Simulation summary

CdI2 (space group Ibam); HSE06+D3; calculated VBM–CBM gap 3.28 eV; vs lab value: CdI2 (phase not stated): band gap = 3.1 eV (bulk)
Sr12PbBi5PtSc5O36 (space group P1); TASK; calculated VBM–CBM gap 1.36 eV
BiCuS2 (space group Pnma, orthorhombic); rev-vdW-DF2; E_form -0.33 eV/atom; vs lab value: formation enthalpy = -138.2 kJ/mol (298 K, EMF)
NaCa3AlAs2Se2 (space group P2/m, monoclinic); r2SCAN+rVV10; density 3.63 g/cm3; decomposition energy (negative if stable) 39 meV atom⁻¹; cohesive energy per atom 4.09 eV/atom
Li5Mo3O12 (space group P-1, triclinic); r2SCAN+U; cell volume per atom 14.2 A^3/atom
Ba3Ge4 (space group Immm, orthorhombic); r2SCAN+rVV10; cell volume per atom 30.1 A^3/atom; vs lab value: Ba3Ge4 (Cmmm): volume = 31.12 Å³/atom (diffraction)
monocalcium aluminate (space group Pnma, orthorhombic); DFT (r2SCAN); E_form -3.27 eV/atom; vs lab value: CaAl2O4 (P21/c): formation enthalpy = -2327 kJ/mol, or -3.445 eV/atom (298 K)
KLiTa4Te3 (space group Cmcm); DFT (r2SCAN); cell volume per atom 24.6 A^3/atom
Ge3Te2O12 (space group P-6), (10-11) surface; DFT (r2SCAN) (remark: may be polar); surface energy σ 0.85 J m⁻²
La7Mg5Hf3TaO24 (space group P1), (100) surface; DFT (r2SCAN); surface energy σ 1.39 J m⁻²
Bi14SnTcAs8S12 (space group P3m1); r2SCAN+rVV10; net magnetic moment μ 0.00 Bohr magnetons per atom
ThTc (space group Cmcm); DFT (r2SCAN) (remark: the magnetic order is undecided); net magnetic moment μ 0.14 Bohr magnetons per atom
K2TiN2 (space group Ibam); G₀W₀@r2SCAN; calculated smallest direct gap from G0W0 with spin-orbit coupling 3.35 eV; smallest vertical gap minus band gap by single-shot GW including spin-orbit effects 0.00 eV
rammelsbergite (NiAs2) (space group Pnnm); DFT (r2SCAN); density 7.10 g/cm3; decomposition energy (negative if stable) -55 meV atom⁻¹; cohesive energy per atom 3.74 eV/atom; density of states at the Fermi level 0.39 per eV per atom; vs lab value: density = 6.97 g/cm³ (rammelsbergite, specific gravity of mineral)
Ba3SnO (space group Imma, orthorhombic); r2SCAN+rVV10; cell volume per atom 32.1 A^3/atom; vs lab value: Ba3SnO (Pm-3m): volume = 32.34 Å³/atom (diffraction)
RbZnAlF6 (space group Pnma, orthorhombic), (011)-oriented surface; r2SCAN+rVV10 (remark: from the mean of two faces 0.7 eV apart; about 0.4 eV less on a face of like energy); semilocal IP 8.16 eV; EA (semi-local DFT) 2.32 eV
IrGa (space group C2/m, monoclinic); DFT (r2SCAN); shear modulus μ 90 GPa; Young's modulus (Y) 239 GPa
SnSiI8 (space group P213); r2SCAN+rVV10; shear modulus μ 5 GPa; Young's modulus (Y) 13 GPa
NaPd2PtSi2 (space group Imm2, orthorhombic), helium interstitial (He_i); DFT (r2SCAN) (remark: in a cell of 12 atoms); single-atom helium binding energy in the host -0.88 eV; volume change on inserting one He atom 3.2 Å³
La4Ga2AsN5 (space group C2/c, monoclinic); r2SCAN+rVV10; cell volume per atom 17.9 A^3/atom
HfVO3 (space group R-3, rhombohedral); r2SCAN+U; density 7.78 g/cm3; decomposition energy (negative if stable) 61 meV atom⁻¹
MnAuHg (space group P4/nmm, tetragonal); DFT (r2SCAN); largest local moment 4.29 Bohr magnetons; μ_0M 0.95 T; abs((N_↑ − N_↓)/(N_↑ + N_↓)) at E_F 1 %; min(E_non-FM) − E_FM 18 meV per magnetic atom
RbHf7Nb2N10 (space group P-6m2, hexagonal); DFT (r2SCAN); shear modulus μ 144 GPa; Young's modulus (Y) 357 GPa
copper thiophosphate (space group I-42m, tetragonal); DD-RSH-CAM with spin-orbit coupling; calculated DD-RSH-CAM direct–fundamental gap difference E_g,dir − E_g 0.08 eV